| Formula | Space group | Case | lab value | Functional | Remark | Result |
|---|---|---|---|---|---|---|
| lonsdaleite-type Sn | - | -0.5% biaxial strain in the (0001) plane | unstrained Sn (β-Sn, I41/amd): highest zone-centre phonon = 132.5 cm⁻¹ (Γ5 mode, neutron scattering) | MACE-MPA-0 (machine-learned potential) | without LO-TO splitting | maximum zone-center phonon frequency (no LO-TO splitting) 165 cm⁻¹ |
| Sc2In2S | R-3m, No. 166 | -0.5% uniaxial strain along [11-20] | - | DFT-r2SCAN | - | a 3.529 Å; c 31.45 Å; D_calc 5.180 g cm⁻³; average nearest-neighbor distance ⟨d_NN⟩ 2.644 Å; shortest Sc–neighbor distance in the first coordination shell 2.527 Å; longest Sc bond length in the first coordination shell 2.530 Å |
| SrMgAu2In2 | P-3m1 | - | - | DFT-PBEsol | - | C33 63.78 GPa; C44 18.82 GPa; ν_H 0.338; polycrystalline P-wave velocity 3.183 km/s; transverse wave speed c_T in a polycrystalline solid 1.573 km/s; Debye temperature Θ_D from the average sound velocity 183.3 K |
| Au3VTe4 | P-43m | - | - | DFT-HSE06 | doubtful: two programs disagree under PBEsol | E_form -0.24 eV per atom |
| K2NaIrH6 | Fm-3m | -1.6% biaxial strain in the (110) plane | - | DFT (LDA) | - | cell volume per atom 11.9 A^3/atom |
| cinnabar (HgS) | P3221, No. 154 | -1.6% biaxial strain in the (11-20) plane | - | PET-MAD-S 1.6+D3(BJ) (machine-learned potential) | - | energy relative to the unstrained structure 2.235 meV per atom; average of the two in-plane principal stresses (tension taken as positive) -0.974 GPa |
| NbZrGe2As2 | P4mm, No. 99 | - | - | DFT-r2SCAN | - | lowest Γ-point phonon frequency excluding acoustic modes (imaginary reported as negative) 96.78 cm⁻¹ |
| MgCd3Hg2S6 | P3m1, No. 156 | - | - | DFT-HSE06 | - | lowest Γ-point phonon frequency excluding acoustic modes (imaginary reported as negative) 23.75 cm⁻¹ |
| Co4Hf3V | Im-3m | - | - | PET-OMat-S (machine-learned potential) | - | cell volume per atom 14.9 A^3/atom |
| wurtzite ZnSe | - | - | volume = 22.39 Å³/atom (diffraction) | DFT-PBEsol | - | cell volume per atom 22.4 A^3/atom |
| PtTe | Cmcm, No. 63 | - | - | DFT-HSE06 | - | N(E) within ~0.4 eV of E_F 0.444 states/eV per atom |
| Hf4GaAlN2 | P-6m2, No. 187 | - | - | PET-MAD-S 1.6 (machine-learned potential) | - | C44 127.1 GPa; ν_H 0.196; polycrystalline P-wave velocity 5.176 km/s; transverse wave speed c_T in a polycrystalline solid 3.182 km/s; Debye temperature Θ_D from the average sound velocity 418.6 K |
| Cd2Hg2SeS3 | C2, No. 5 | - | - | vdW-DF3-opt2 | - | E_form -0.41 eV per atom |
| ordered Zr0.5Ti0.5N | Pmma, No. 51 | - | - | DFT-PBEsol | - | cell volume per atom 10.7 A^3/atom |
| HfNb2CN2 | Immm, No. 71 | - | - | optB88-vdW | - | N(E) within ~0.2 eV of E_F 0.433 states/eV per atom |
| CsKNaSb | P-3m1, No. 164 | - | - | DFT-HSE06 | - | E_form -0.49 eV per atom |
| InAl3P4 | Pmm2 | - | - | DFT-PBEsol | without LO-TO splitting | maximum zone-center phonon frequency (no LO-TO splitting) 438 cm⁻¹ |
| SnC | P63mc, No. 186 | - | - | DFT-HSE06 | - | calculated smallest direct gap 1.698 eV |
| ordered Sn0.3Si0.7 | I-4m2, No. 119 | - | - | DFT-r2SCAN | doubtful: the average over energy may be far from the value at the Fermi level itself, and can even change the other way | N(E) within ~0.2 eV of E_F 0.115 states/eV per atom |
| Mo10AlSn | C2/m, No. 12 | - | - | DFT-HSE06 | - | E_form 0.10 eV per atom |
| Cs2AgAuTe2 | P-6m2, No. 187 | +0.5% uniaxial strain along [0001] | - | DFT-HSE06 | - | cell volume per atom 37.5 A^3/atom |
| Ti4AlGe | I422 | - | - | SCAN+rVV10 | - | E_form -0.45 eV per atom |
| Ba2CuS3 | Immm, No. 71 | - | - | LDA+U | - | N(E) within ~0.2 eV of E_F 0.128 states/eV per atom |
| Y3Al | Pm-3m, No. 221 | - | - | DFT (LDA) | - | N(E) within ~0.2 eV of E_F 1.172 states/eV per atom; average band velocity magnitude at E_F 3.058 10⁵ m/s |
| MgSbO2F | P21/m, No. 11 | -2% uniaxial strain along [001] | - | LDA (VWN) | - | calculated smallest direct gap 3.731 eV |
| CrB-type NbB | Cmcm | -1.6% biaxial strain in the (001) plane | - | DFT-HSE06 | - | N(E) within ~0.2 eV of E_F 0.191 states/eV per atom; average band velocity magnitude at E_F 6.732 10⁵ m/s; energy relative to the unstrained structure 11.83 meV per atom; average of the two in-plane principal stresses (tension taken as positive) -10.75 GPa |
| CsRbH4N2 | Pm, No. 6 | +3% biaxial strain in the (001) plane | - | PET-MAD-S 1.6+D3(BJ) (machine-learned potential) | - | energy relative to the unstrained structure 2.335 meV per atom; average of the two in-plane principal stresses (tension taken as positive) 0.765 GPa |
| Ag3PS4 | Pmn21 | +1% biaxial strain in the (100) plane | unstrained Ag3PS4 (Pmn21): optical gap = 2.43 eV (at room temperature, by diffuse reflectance) | evGW0@r²SCAN | - | calculated VBM–CBM gap 2.13 eV |
| Ge5Si3 | R3m | +2.4% uniaxial strain along [11-20], other dimensions held | - | GFN1-xTB (tight binding) | without LO-TO splitting | maximum zone-center phonon frequency (no LO-TO splitting) 319 cm⁻¹ |
| BaSrSc4S4Se4 | C222, No. 21 | - | - | PET-OMAD-S (machine-learned potential) | - | highest phonon frequency at q = 0 for the cell used in the calculation 372.5 cm⁻¹ |
| In2Sb2SeSTe4 | P2/m, No. 10 | - | - | rev-vdW-DF2 | - | N(E) within ~0.2 eV of E_F 0.371 states/eV per atom |
| AgCdAsO4 | I-4 | - | - | DFT-HSE06 | - | calculated VBM–CBM gap 2.31 eV |